Calculated properties

Sr3Fe2O4Cl2 (space group I4/mmm) | r2SCAN | density of states within about 0.4 eV of the Fermi level 0.232 states/eV per atom | spin polarisation near the Fermi level -69.06 % | shear modulus (Hill average) 44.24 GPa | Young's modulus (Hill average) 110.6 GPa | elastic constant C11 155.0 GPa | elastic constant C12 97.21 GPa
ZnSe (space group R-3m) | rMS-RPBEl | calculated band gap 2.0 eV [experiment: ZnSe (phase not stated): band gap 2.7 eV (300 K, direct; zincblende and wurtzite not distinguished)]
SnTe (space group Pnma), uniaxially strained by +1% along [010] | rev-vdW-DF2 | volume 32 Å³ per atom [experiment: unstrained SnTe (Fm-3m): volume 31.11 Å³/atom (diffraction)]
Ba2LaSbO6 (space group Fm-3m) | MACE-MPA-0 (machine-learned potential) | volume 17 Å³ per atom
Au4AgGa (space group Cmmm) | PBEsol | volume 17 Å³ per atom
LuCoGa5 (space group P4/mmm), uniaxially strained by -1.6% along [110] | PBEsol+DMFT | largest lasting moment of a d shell in the paramagnet 0.065 μB | largest instantaneous moment of a d shell 1.347 μB | mass enhancement of the quasiparticles 1.099
LuCoPb (space group P63/mmc) | PBEsol | formation energy -0.2 eV per atom
MoNi7 (space group Fm-3m) | LDA (remark: doubtful) | volume 11 Å³ per atom
KAgPtF6 (space group P312), +2% biaxial strain in the (0001) plane | PET-OMat-S (machine-learned potential) | volume 19 Å³ per atom
Ti2FeCu9 (space group P4/mmm), constrained to the Ti2FeNi9 lattice | PET-OMat-S (machine-learned potential) | shear modulus (Hill average) 46.24 GPa | Young's modulus (Hill average) 129.5 GPa | elastic constant C11 242.2 GPa | elastic constant C12 204.0 GPa | elastic constant C13 204.0 GPa | elastic constant C33 232.8 GPa
Cd6TiO8 (space group Fm-3m), at 2 GPa | HSE06 | calculated band gap 1.7 eV
Sn2HfPbO6 (space group R3) | SCAN | calculated smallest direct gap 1.325 eV
RhAuCu4 (space group Pmmm), biaxial ε∥ = +3%, (001) plane | r2SCAN | density of states within about 0.2 eV of the Fermi level 0.687 states/eV per atom | mean in-plane stress, positive in tension 4.269 GPa
UAuC2 (space group P4/nmm) | MACE-MPA-0 (machine-learned potential) | formation energy 0.3 eV per atom
MoAu5 (space group P2/m), (001) biaxial strain, ε∥ = +1.6%, ε⊥ = 0 | HSE06 | calculated band gap 0.0 eV
BaMn2NP (space group Cmcm), at a pressure of 5 GPa | PBEsol+DMFT (remark: not the ground state) | largest lasting moment of a d shell in the paramagnet 1.815 μB | largest instantaneous moment of a d shell 2.623 μB | mass enhancement of the quasiparticles 4.009
AlSH (space group P-6m2) | r2SCAN | density of states within about 0.2 eV of the Fermi level 0.130 states/eV per atom
C22H12S4 (space group P-1) | RS-DDH | calculated band gap 3.0 eV
YTiH6 (space group Fm-3m) | r2SCAN | volume 15 Å³ per atom
Y2Ir6Al (space group C2/m) | MACE-MPA-0 (machine-learned potential) | shear modulus (Hill average) 60.74 GPa | Young's modulus (Hill average) 162.3 GPa | Poisson's ratio (Hill average) 0.336 | longitudinal speed of sound in a polycrystal 4.180 km/s | transverse speed of sound in a polycrystal 2.077 km/s | elastic Debye temperature 265.8 K
ScNbMn2 (space group P4/mmm) | SevenNet-0 (machine-learned potential) (remark: without LO-TO splitting) | highest zone-center phonon frequency 233 cm⁻¹
Li3AcBi2 (space group P-3m1) | SevenNet-l3i5 (machine-learned potential) | lowest optical phonon at the zone centre (negative if imaginary) 42.99 cm⁻¹
LaTiNi (space group Pnma) | HSE12s | density of states within about 0.4 eV of the Fermi level 0.743 states/eV per atom
La3RhCd3Sn2 (space group P-62m) | r2SCAN | density 7.675 g/cm³ | mean distance to the nearest neighbour 2.927 Å | lattice constant a 7.518 Å | lattice constant c 4.837 Å | mean distance from the Cd site to its 6 nearest neighbours 2.971 Å